DFT results

With DFT-r2SCAN, we obtain for KFeCr4Se8 (space group F-43m) a formation energy of -0.71 eV/atom.

With DFT-PBE, we obtain for ZrGa4 (space group Cmmm) a formation energy of -0.32 eV/atom.

Calculations on Lu2RuC2 (space group Pnma) with DFT-PBE yield a formation energy of -0.36 eV/atom.

Calculations on TaMoNi6 (space group Pmm2, no. 25) with DFT-r2SCAN yield a formation energy of -0.20 eV/atom.

Calculations on Mg2SeS (space group I-42d) with DFT-PBE yield a formation energy of -1.34 eV/atom.

Calculations on Co2NiPd (space group P4/nmm, no. 129) with DFT-r2SCAN yield a formation energy of 0.04 eV/atom.

Calculations on Tl4PbSe3 (space group I4/mcm) with DFT-r2SCAN yield a formation energy of -0.48 eV/atom.

Calculations on Fe3Cr3O8 (space group C2/m, no. 12) with r²SCAN+U yield a formation energy of -2.03 eV/atom.

Calculations on RbSrBi (space group P4/nmm, no. 129) with r²SCAN+rVV10 yield a formation energy of -0.86 eV/atom.

Calculations on MgIn2Te4 (space group I-4, no. 82) with DFT-r2SCAN yield a formation energy of -0.64 eV/atom.

Calculations on Ca2Ir3Be (space group R-3m) with DFT-r2SCAN yield a formation energy of -0.46 eV/atom.

With DFT-PBE, we obtain for MnAlSi (space group Amm2, no. 38) a formation energy of -0.37 eV/atom.

Calculations on Ni7Os6Be16 (space group Fm-3m, no. 225) (spin-paired calculation) with DFT-r2SCAN yield a formation energy of -0.27 eV/atom.

Calculations on Rb2O3(ClO4) (space group Amm2, no. 38) with DFT-r2SCAN yield a formation energy of -0.69 eV/atom.

With r²SCAN+U+rVV10, we obtain for LiMnO2 (space group I41/amd) a formation energy of -2.15 eV/atom. In experiments on LiMnO2 (Pmmn), the formation enthalpy is -839.4 kJ/mol (powder, 300 K).

Calculations on RbCuCl3 (space group Pnma, no. 62) with DFT-r2SCAN yield a formation energy of -1.35 eV/atom.